crystal  symmetry  case  theory  remark  result  experimental value
Hf4C3N  Pm-3m  -  DFT-r2SCAN  -  mean atomic volume 12.3 Å^3/atom  -
Pb3SnO6  R-3  at 6 GPa  DFT-HSE06  -  ΔV/V -4.329 %  -
AuKSe2  P4/mbm  -3% biaxial strain parallel to (100)  r2SCAN+D3(BJ)  without LO-TO splitting  highest Γ-point phonon frequency 235 cm^-1  unstrained AuKSe2 (P4/mbm): highest zone-centre phonon = 231 cm⁻¹ (far-infrared absorption)
alpha-strontium metasilicate  -  +1.6% (100) biaxial strain, out-of-plane dimension fixed  DFT-PBEsol  -  calculated E_g 4.53 eV  -
Ni2W  Immm  -  DFT-r2SCAN  -  E_f -0.03 eV atom⁻¹  -
BaSrBi10  C2/m  -  HISS  doubtful: it relaxed to a cell whose proportions differ from the given one's by over 8%  calculated E_g 0.00 eV  -
NaAg2ScCl6  R3  -  DFT-PBEsol  -  softest optical mode frequency at q = 0 (negative if unstable) 36.39 cm^-1; mean electronic dielectric constant ε_∞ 3.892; polarization-averaged long-wavelength refractive index 1.973; birefringence n_∥ − n_⊥ relative to the optic axis -0.033  -
Ta4SbAs7  P1  -  SOGGA  -  average DOS within approximately ±0.4 eV of the Fermi level 0.142 states/eV per atom  -
Ag2SrSe2  P-3m1  -  optB88-vdW  -  calculated direct gap E_g,dir 0.467 eV  -
GaIn3As4  P-4m2  -0.75% biaxial strain parallel to (110)  DFT-r2SCAN  -  E_strain 0.852 meV atom⁻¹; direction-averaged in-plane stress σ_ip (positive for tension) -0.680 GPa  -
Ta6Zn2GaAl3  C2  -  BEEF-vdW  -  mean atomic volume 16.6 Å^3/atom  -
InRh2NiC  P4/mmm  -  DFT-PBEsol  -  calculated E_g 0.00 eV  -
Ga2Zn2Ir2TiHf  P-4m2  -  DFT-HSE06  -  E_f -0.62 eV atom⁻¹  -
In2Pt  Fm-3m  -  DFT-HSE06  doubtful  average DOS within approximately ±0.4 eV of the Fermi level 0.291 states/eV per atom  -
RuSr2H6  Fm-3m  +3% biaxial strain parallel to (001)  DD-r2SCANH  -  calculated direct gap E_g,dir 4.634 eV  -
Pd2ScMg2  C2/m  uniaxial [001] strain of +0.8%  DFT-PBEsol  -  cell parameter a 7.897 Å; cell parameter along the b axis 4.522 Å; unit-cell parameter c 5.528 Å; D_calc 5.893 g/cc; average distance from each atom to its closest neighbor 2.738 Å; shortest center-to-vertex distance in the Mg coordination polyhedron 2.722 Å  -
GaCdCuS3  Cm  -  PET-OMAD-S (machine-learned potential)  -  mean atomic volume 20.2 Å^3/atom  -
CsTaO3 (caesium tantalate)  Cmmm  -  SevenNet-0+D3(BJ) (machine-learned potential)  -  E_f -2.57 eV atom⁻¹  -
ZrVCN  R-3m  -  SevenNet-l3i5 (machine-learned potential)  -  E_f -0.94 eV atom⁻¹  -
K2AgOI  P4/mmm  on the lattice of K2NaOI  HSE12s  -  calculated E_g 2.15 eV  -
AlGa2SbAs2  C222  -  DFT-r2SCAN  -  D_calc 5.978 g/cc; average distance from each atom to its closest neighbor 2.633 Å; cell parameter a 7.274 Å; cell parameter along the b axis 21.91 Å; unit-cell parameter c 3.054 Å; avg. distance from Sb to its 6 NNs 2.900 Å  -
D03 GaFe3  -  shear strain of +4.5% between the [001] and [110] directions  TM  -  average DOS within approximately ±0.2 eV of the Fermi level 0.963 states/eV per atom; mean carrier speed at the Fermi energy 2.678 10⁵ m/s; spin polarization near the Fermi level -50.72 %; maximum local spin moment 2.403 Bohr magnetons  unstrained GaFe3 (Fm-3m): ordered moment = 2.5 μB (for Fe)
Ga3AlAg6Eu2  P-6m2  -  PET-OMat-S (machine-learned potential)  -  E_f -0.27 eV atom⁻¹  -
CuCa2Si  Fm-3m  -  DFT-HSE06  without LO-TO splitting  highest Γ-point phonon frequency 233 cm^-1  -